DFT results

crystal, space group, system, method, remark, result, measured
HgZn3S4, "Pmn2_1, orthorhombic", -, HSE06 hybrid DFT, -, theoretical widest band gap in the vicinity of the Fermi level 2.435 eV; theoretical gap between the highest occupied and lowest unoccupied levels 2.435 eV, -
InAl3Sb4, "I-42m, tetragonal", -, PBEsol+D3(BJ), -, theoretical widest band gap in the vicinity of the Fermi level 0.899 eV; theoretical gap between the highest occupied and lowest unoccupied levels 0.899 eV, -
hafnium germanate (HfGeO4), "I4_1/a, tetragonal", "copper replacing germanium, sublattice concentration 1/4", HSE06 hybrid DFT, -, theoretical widest band gap in the vicinity of the Fermi level 4.071 eV; theoretical gap between the highest occupied and lowest unoccupied levels 1.639 eV; net spin magnetization integrated over the cell 1 Bohr magnetons; highest spin magnetic moment among all atomic sites 0.366 Bohr magnetons, -
Fr4AuBr3, "Cmmm, orthorhombic", "neutral bromine vacancy (site 2 of 2), 32 atoms/cell", DD-r2SCANH, -, theoretical widest band gap in the vicinity of the Fermi level 3.152 eV; theoretical gap between the highest occupied and lowest unoccupied levels 1.572 eV; net spin magnetization integrated over the cell 1 Bohr magnetons; highest spin magnetic moment among all atomic sites 0.021 Bohr magnetons, -
HfSn3S6Se2, "P3m1, trigonal", "neutral selenium on the sulfur site (site 5 of 6), 36 atoms/cell", HSE06+D3(BJ), -, theoretical widest band gap in the vicinity of the Fermi level 1.176 eV; theoretical gap between the highest occupied and lowest unoccupied levels 1.176 eV, -
NdH2O2Cl, "P2_1/m, monoclinic", "neutral oxygen vacancy (site 1 of 2), 24 atoms/cell", DFT (PBEsol), -, theoretical widest band gap in the vicinity of the Fermi level 0.393 eV; theoretical gap between the highest occupied and lowest unoccupied levels 0.393 eV, -
CaCo2P2, "P3_221, trigonal", "arsenic replacing phosphorus, dopant: As, 16.7%", PBE0, doubtful, theoretical widest band gap in the vicinity of the Fermi level 1.292 eV; theoretical gap between the highest occupied and lowest unoccupied levels 1.292 eV, -
RbAlC2O6, "R-3, rhombohedral", "cadmium replacing aluminum, sublattice concentration 1/4", DFT-LDA, -, theoretical widest band gap in the vicinity of the Fermi level 4.311 eV; theoretical gap between the highest occupied and lowest unoccupied levels 0.000 eV, -
YCuOSe, "P4/nmm, tetragonal", "palladium replacing copper, sublattice concentration 1/8", r2SCAN meta-GGA, -, theoretical widest band gap in the vicinity of the Fermi level 1.574 eV; theoretical gap between the highest occupied and lowest unoccupied levels 0.000 eV, "undoped YCuOSe (tetragonal, P4/nmm): optical gap 2.58 eV (powder, direct, diffuse reflection)"
Zn4S3Te, "Cm, monoclinic", "neutral oxygen interstitial, 32 atoms/cell", GW (G₀W₀@PBEsol), -, theoretical widest band gap in the vicinity of the Fermi level 1.802 eV; theoretical gap between the highest occupied and lowest unoccupied levels 1.802 eV, -
Zn4SSe3, "I-42m, tetragonal", -, DFT (PBEsol), -, theoretical widest band gap in the vicinity of the Fermi level 1.416 eV; theoretical gap between the highest occupied and lowest unoccupied levels 1.416 eV, -
Li4NpO5, I4/m, "neutral O vacancy (next to 4 Li and 2 Np), 30-atom cell", HSE06 hybrid DFT, doubtful, theoretical widest band gap in the vicinity of the Fermi level 1.294 eV, -
mercury oxide (HgO), "P3_221, trigonal", "cobalt replacing mercury, sublattice concentration 1/12", r2SCAN+rVV10, -, theoretical widest band gap in the vicinity of the Fermi level 0.368 eV; theoretical gap between the highest occupied and lowest unoccupied levels 0.048 eV, undoped HgO (Pnma): band gap 1.9 eV (powder)
lead tetroxide (Pb3O4), "Pbam, orthorhombic", -, optB86b-vdW+U+SOC, -, theoretical widest band gap in the vicinity of the Fermi level 0.952 eV; theoretical gap between the highest occupied and lowest unoccupied levels 0.952 eV, "Pb3O4 (red lead, P42/mbc): band gap 2.14 eV"
rhombohedral double perovskite Ba2BiTaO6, -, "cobalt replacing bismuth, sublattice concentration 1/4", HSE06 hybrid DFT, "doubtful: the moment doesn't fit the electron count, so bands are partly filled on this k-mesh", theoretical widest band gap in the vicinity of the Fermi level 3.021 eV; theoretical gap between the highest occupied and lowest unoccupied levels 0.000 eV; net spin magnetization integrated over the cell 3.25 Bohr magnetons; highest spin magnetic moment among all atomic sites 2.757 Bohr magnetons, "Ba2BiTaO6 (R-3): band gap 3.2 eV (film, 40 nm, optical absorption)"
HfAt4, "P-1, triclinic", -, HSE06+D3(BJ), -, theoretical widest band gap in the vicinity of the Fermi level 2.389 eV; theoretical gap between the highest occupied and lowest unoccupied levels 2.389 eV, -